First-principles data

Compound, Symmetry, System, Functional, Remark, Result, lab value
orthorhombic Ge5 Pb2 Sn1, Pmm2, -2.25% axial strain in the [001] direction, DFT-r2SCAN, -, longest distance from Pb to its first shell of neighbours 2.848 Å; mean transverse strain 0.746 %, -
Pd2Pt2Ni7, C2/m, -, DFT-PBEsol, -, density 12.62 g/cm³; mean distance to the nearest neighbour 2.523 Å; lattice constant a 8.133 Å; lattice constant b 3.662 Å; lattice constant c 9.284 Å; β of the conventional cell 105.3 °, -
cubic perovskite SrFeO3, Pm-3m, -1% biaxial strain in the (001) plane, DFT-HSE06, -, calculated band gap 0.00 eV, "SrFeO3 (Pm-3m): band gap 0.0 eV (film, ellipsometry)"
tetragonal Fe2 Si2 U1, I4/mmm, +2.25% (001) biaxial strain, PBEsol+SOC, -, "density of states within about 0.2 eV of the Fermi level 1.114 states/eV per atom; largest spin moment on one atom 0.432 μB; largest orbital moment on one atom, in size 0.545 μB", -
tetragonal Ba1 In6 Sn2, P4/mmm, -, r2SCAN+SOC, -, formation energy -0.18 eV per atom, -
tetragonal In1 Pt2 Sb1 Ti2, I-42d, "(001) biaxial strain, ε∥ = +2.4%, ε⊥ = 0", DFT-HSE06, -, mean distance to the nearest neighbour 2.702 Å; shortest distance from Ti to its first shell of neighbours 2.706 Å; longest distance from Ti to its first shell of neighbours 3.154 Å, -
tetragonal C4 Ti8 Zn1, I4/m, -, DFT-PBEsol, "doubtful: the average over energy may be far from the value at the Fermi level itself, and can even change the other way", density of states within about 0.4 eV of the Fermi level 0.696 states/eV per atom, -
NpAl3, Pm-3m, +4.5% uniaxial strain along [110], DFT-r2SCAN, not the ground state; doubtful, lowest optical phonon at the zone centre (negative if imaginary) 146.8 cm⁻¹, -
monoclinic Al1 B1 Ga1 Sb3, Cc, ordered P1 structure with 71% unlike-atom pairs, DFT-r2SCAN, -, formation energy 0.02 eV per atom, -
orthorhombic Ni1 Pb2 Sr1, Cmcm, under an applied pressure of 3 GPa, DFT-PBEsol, -, density of states within about 0.2 eV of the Fermi level 0.569 states/eV per atom, -
tetragonal Ag2 Ni1 Pd9, P4/mmm, -2% (001) biaxial strain, DFT-r2SCAN, -, calculated band gap 0.00 eV, -
FeSi-type chromium monogermanide, -, +1.5% axial strain in the [111] direction, SevenNet-l3i5 (machine-learned potential), -, "energy relative to the unstrained cell 1.707 meV/atom; uniaxial stress, positive in tension 2.690 GPa", -
rhombohedral C1 O1 Zr3, R-3, keeping the Zr3NO lattice, DFT-r2SCAN, -, mean distance to the nearest neighbour 2.254 Å; mean distance from the C site to its 6 nearest neighbours 2.270 Å, -
orthorhombic N2 Pb3 Sc8 Sn1, Amm2, -, DFT (LDA), -, density of states within about 0.4 eV of the Fermi level 0.632 states/eV per atom, -
monoclinic Bi1 Ge2 Se3, C2/m, -, r2SCAN+rVV10, -, hole mass (harmonic mean over directions) 0.937 m_e, -
tetragonal Ba2 O5 Sc2, P4/mmm, -, DFT-HSE06, -, volume 15.7 Å³ per atom, -
monoclinic Co1 Ru1 Sb2, P21/m, -, PET-OMat-S (machine-learned potential), without LO-TO splitting, highest zone-center phonon frequency 237 cm⁻¹, -
tetragonal C2 Ge1 Mn6 Si1, I-42m, +1% (001) biaxial strain, DFT-HSE06, doubtful: it relaxed to a cell whose proportions differ from the given one's by over 8%, calculated band gap 0.00 eV, -
rhombohedral Br6 Pd1 Sr1, R-3, -1% axial strain in the [1-100] direction, DFT-PBEsol, -, calculated band gap 0.78 eV, -
cubic Br3 Cd3 Sb1, Pm-3m, -, SCAN, -, reflectance at 589 nm 27.43 %; refractive index at 589 nm 2.856; extinction coefficient at 589 nm 0.934; refractive index at 193 nm 1.456; extinction coefficient at 193 nm 1.182, -
orthorhombic Co4 Fe4 Mn1 Pt3, Pmmm, -, DFT-HSE06, doubtful: it relaxed to a cell whose proportions differ from the given one's by over 8%, density of states within about 0.4 eV of the Fermi level 0.344 states/eV per atom; spin polarisation near the Fermi level -44.17 %; largest spin moment on one atom 4.113 μB, -
monoclinic Cd1 V1, P21/m, -, DFT-PBEsol, -, mean distance from the Cd site to its 12 nearest neighbours 2.960 Å, -
rhombohedral F6 Ni1 Pd1, R-3, +−+− spin arrangement, DFT-PBEsol, -, largest spin moment on one atom 1.515 μB; energy relative to the parallel start 3.503 meV per Ni atom, -
monoclinic C4 Nb2 Zr3, C2/m, keeping the Ti3Nb2C4 lattice, DFT-r2SCAN, -, mean distance to the nearest neighbour 2.138 Å; mean distance from the Zr site to its first shell of neighbours 2.219 Å, -
hexagonal cobalt monoboride (CoB), P63/mmc, -, DFT-r2SCAN, without LO-TO splitting, highest zone-center phonon frequency 759 cm⁻¹, -
orthorhombic As1 Ba2 Li3 Sb2 Sr1, Amm2, -, SCAN, doubtful: it includes the strain energy of another functional's geometry, formation energy -1.02 eV per atom, -
tetragonal Fe1 Ir2 Mo1, P4/mmm, "+2.4% strain along [001], no Poisson relaxation", DFT-PBEsol, -, "density of states within about 0.2 eV of the Fermi level 0.757 states/eV per atom; mean Fermi velocity 3.975 10⁵ m/s; energy relative to the unstrained cell 12.85 meV/atom; uniaxial stress, positive in tension 12.56 GPa", -
orthorhombic C2 Sn1 Zn2, Imm2, -, rev-vdW-DF2, -, density of states within about 0.2 eV of the Fermi level 0.297 states/eV per atom, -
tetragonal Au3 V1, I4/mmm, -, MACE-MPA-0 (machine-learned potential), not the ground state, elastic constant C44 58.81 GPa; Poisson's ratio (Hill average) 0.374; longitudinal speed of sound in a polycrystal 3.471 km/s; transverse speed of sound in a polycrystal 1.555 km/s; elastic Debye temperature 202.4 K, -
A15 Zr3Au, -, +3% (111) biaxial strain, DFT-PBEsol, -, volume 20.7 Å³ per atom, unstrained Zr3Au (Pm-3n): volume 20.64 Å³/atom (diffraction)
tetragonal Al1 Co2 Cu1, P4/mmm, keeping the Ru2CuAl lattice, DFT-r2SCAN, doubtful, elastic constant C11 205.2 GPa; elastic constant C12 -7.44 GPa; elastic constant C13 74.16 GPa; elastic constant C33 99.43 GPa; elastic constant C44 91.98 GPa, -
cubic barium aluminum niobate (Ba2AlNbO6), Fm-3m, -, DD-r2SCANH, -, calculated band gap 5.28 eV, -